First-principles data

crystal, symmetry, expt., functional, result
Li5Ni2Fe5O12, C2, -, HSE06 hybrid DFT, "calculated smallest direct band-gap energy Eg,dir 3.12 eV"
cubic antiperovskite Li3OBr, -, -, HSE06 hybrid DFT, "calculated smallest direct band-gap energy Eg,dir 5.88 eV"
FeWO4Cl, P4/nmm, -, HSE06+D3, "calculated smallest direct band-gap energy Eg,dir 3.75 eV; calculated density 4.90 g/cm^3; E_hull (compound itself excluded from the hull) 0 meV/atom"
KInTe2, I4/mcm, -, HSE06 hybrid DFT, "calculated smallest direct band-gap energy Eg,dir 2.07 eV; calculated density 4.79 g/cm^3; E_hull (compound itself excluded from the hull) -64 meV/atom"
K4Mg3H10, I4/mmm, -, HSE06 hybrid DFT, "calculated smallest direct band-gap energy Eg,dir 4.80 eV"
RhSbAs, P21/c, "band gap 0.4 eV (ceramic, 300 to 500 K, thermal gap, approximate, resistivity vs temperature)", HSE06 hybrid DFT, "calculated smallest direct band-gap energy Eg,dir 0.75 eV"
Sc2TeSe2, Immm, -, HSE06 hybrid DFT, "calculated smallest direct band-gap energy Eg,dir 2.09 eV"
Li2MnH4, Cmmm, -, HSE06 hybrid DFT, "calculated smallest direct band-gap energy Eg,dir 2.18 eV"
Cu2HgSnTe2S2, C2, -, HSE06 hybrid DFT, "calculated smallest direct band-gap energy Eg,dir 0.55 eV; calculated band gap in the presence of spin-orbit coupling 0.46 eV"
K2LiInAs2, Cmce, -, HSE06 hybrid DFT, "calculated smallest direct band-gap energy Eg,dir 1.45 eV"
Rb2K2OBr2, I4/mmm, -, HSE06 hybrid DFT, "calculated smallest direct band-gap energy Eg,dir 2.14 eV"
ullmannite-type IrSbSe, P213, "density 11.04 g/cm³ (pyrite type, 298 K, ordered, X-ray density)", HSE06 hybrid DFT, "calculated smallest direct band-gap energy Eg,dir 2.08 eV; calculated density 11.00 g/cm^3; E_hull (compound itself excluded from the hull) -132 meV/atom"
CaB2C6, Fmm2, -, HSE06 hybrid DFT, "calculated smallest direct band-gap energy Eg,dir 1.13 eV"
Cu2Ga2Te3S, C2, -, HSE06+D3, "calculated smallest direct band-gap energy Eg,dir 1.65 eV; calculated band gap in the presence of spin-orbit coupling 1.49 eV; calculated density 5.90 g/cm^3; E_hull (compound itself excluded from the hull) 25 meV/atom"
Mg4TeSe2S, I-42m, -, HSE06 hybrid DFT, "calculated smallest direct band-gap energy Eg,dir 3.37 eV; calculated band gap in the presence of spin-orbit coupling 3.24 eV"
K4BeAs2, R-3m, -, HSE06 hybrid DFT, "calculated smallest direct band-gap energy Eg,dir 1.63 eV"
ZnBeSn2N4, I-4, -, HSE06 hybrid DFT, "calculated smallest direct band-gap energy Eg,dir 1.71 eV; calculated band gap in the presence of spin-orbit coupling 1.71 eV"
cubic perovskite LaAlO3, -, "LaAlO3 (R-3c): band gap 5.6 eV (single crystal, optical measurement); LaAlO3 (pseudocubic perovskite, R-3c): density 6.51 g/cm³ (single crystal, 298 K)", HSE06 hybrid DFT, "calculated smallest direct band-gap energy Eg,dir 5.03 eV; calculated density 6.59 g/cm^3; E_hull (compound itself excluded from the hull) -40 meV/atom"
monoclinic Y2O3, C2/m, Y2O3 (Ia-3): band gap 5.6 eV (approximate value), r2SCAN meta-GGA, "calculated smallest direct band-gap energy Eg,dir 4.78 eV"
LiMgAlF6, P321, -, HSE06 hybrid DFT, "calculated smallest direct band-gap energy Eg,dir 10.48 eV"
LiCaP, Pnma, -, HSE06 hybrid DFT, "calculated smallest direct band-gap energy Eg,dir 2.03 eV"
chalcopyrite LiInSe2, I-42d, "LiInSe2 (Pna21): band gap 2.8 eV (295 K, optical absorption), band gap 2.86 eV", HSE06 hybrid DFT, "calculated smallest direct band-gap energy Eg,dir 2.57 eV; calculated band gap in the presence of spin-orbit coupling 2.45 eV"
CoC4H2O4·3H2O, Cc, -, HSE06 hybrid DFT, "calculated smallest direct band-gap energy Eg,dir 4.02 eV"
dolomite-type BaTi(BO3)2, -, -, HSE06 hybrid DFT, "calculated smallest direct band-gap energy Eg,dir 4.24 eV"